intermetallic EuAuAg (space group #12) by SevenNet-l3i5 (machine-learned potential) (remark: without LO-TO splitting) -> highest zone-center phonon frequency 131 cm-1
lithium neptunium sulfide Li₃NpS₄ (space group #15) by HSE06 (remark: doubtful: it includes the strain energy of another functional's geometry) -> energy relative to the Fmmm order -1.216 meV/atom
platinum palladium arsenide PtPd₅As (space group #123), -0.75% biaxial strain in the (001) plane by r2SCAN -> strain normal to the (001) plane 0.932 %
potassium magnesium antimonide KMg₄Sb₃ (space group #166) by MS2 -> hole mass (harmonic mean over directions) 0.314 m_e
K2BaIrO4 (space group I-4m2) by optB88-vdW (remark: doubtful) -> hole mass (harmonic mean over directions) 3.402 m_e
lithium magnesium fluoride Li₂MgF₄ (space group #65) by PET-MAD-S 1.6+D3(BJ) (machine-learned potential) -> lowest optical phonon at the zone centre (negative if imaginary) 72.73 cm⁻¹
PbAg₂SiO₄ (space group #82), at 8 GPa by GW (G₀W₀@PBEsol) -> theoretical smallest direct gap 2.233 eV
C₃Si (space group #51), +1.5% biaxial strain in the (001) plane by r²SCANh -> theoretical band gap 1.6 eV
C26H17F2NO4 (space group P-1), at 6 GPa by rVV10 -> lattice constant a 8.498 Å, lattice constant b 8.864 Å, lattice constant c 11.33 Å, density 1.874 g/cm³, mean distance to the nearest neighbour 1.172 Å, shortest distance from O to its first shell of neighbours 1.220 Å; vs experiment: C26H17F2NO4 (P-1): a = 9.309, b = 9.593, c = 12.074 Å (single crystal, 173 K, single-crystal X-ray diffraction, on the paper's own axes)
AlB3N2P2 (space group Pmm2) by PBEsol -> volume 12 Å³/atom
barium manganese oxide Ba₂MnO₃ (space group #164), at 4 GPa by HLE17 -> net magnetic moment 0.8 μB/atom
YGeTaO₆ (space group #163) by SevenNet-l3i5 (machine-learned potential) -> volume 13 Å³/atom